Computed values

According to PBE+D3(BJ), Mo2VReS8 (P-6m2) (biaxially strained by -2% in the (0001) plane) has a strain normal to the (0001) plane of 1.008 %.
At the PW91 level, fluorite-type CoSi2 (Fm-3m) (+2% biaxial strain in the (001) plane, other dimensions held) (remark: without LO-TO splitting) shows a highest zone-center phonon of 312 cm⁻¹.
At the r²SCAN+SOC level, BiSbO4 (bismuth antimonate) (Cmmm) shows a hole mass (harmonic mean over directions) of 0.696 m_e.
According to PET-OMat-S (machine-learned potential), In2GaNAs2 (Imm2) (biaxially strained by +1.6% in the (010) plane) has a volume of 22.9 Å³ per atom.
According to PBE+U, K2MnAlF7 (Imma) has a volume of 14.9 Å³ per atom.
At the r2SCAN meta-GGA level, Na6Cl5Br (Cmmm) (biaxially strained by -1% in the (010) plane) shows an electron effective mass of 0.40 electron masses.
At the DFT (PBEsol) level, ordered Ga0.25Al0.75N (P-43m) shows a lowest optical phonon at the zone centre (negative if imaginary) of 242.7 cm⁻¹.
At the r2SCAN meta-GGA level, KCdSb (P4/nmm) (-3% biaxial (001) strain at constant perpendicular cell length) (remark: doubtful: the k-mesh, or the interpolation on it, may be too coarse) shows a lowest optical phonon at the zone centre (negative if imaginary) of 25.46 cm⁻¹.
According to MACE-MPA-0+D3(BJ) (machine-learned potential), ZnTe (zinc telluride) (P6222) has a bulk modulus of 59 GPa. Measurements on ZnTe (F-43m) find a bulk modulus of 51 GPa.
At the MACE-MPA-0+D3(BJ) (machine-learned potential) level, a sheet of SnPtS2Se2 (+0.5% uniaxial strain in its plane, at right angles to a shortest lattice vector) shows an energy relative to the unstrained cell of 0.200 meV/atom and a uniaxial stress, positive in tension of 0.329 N/m.
According to DFT-LDA, MnIr2Au (Pmm2) (remark: not the ground state) has a density of states within about 0.2 eV of the Fermi level of 1.005 states/eV per atom, a mean Fermi velocity of 2.658 10⁵ m/s, a spin polarisation near the Fermi level of -1.34 % and a largest spin moment on one atom of 3.462 μB.
According to PBEsol0, Cs2SnGeBr6 (P4/mmm) (constrained to the Cs2SnGeI6 lattice) has a calculated smallest direct gap of 2.252 eV. In experiments on unstrained Cs2SnGeBr6 (alloy, Pm-3m), the band gap is 1.9 eV (diffuse reflectance).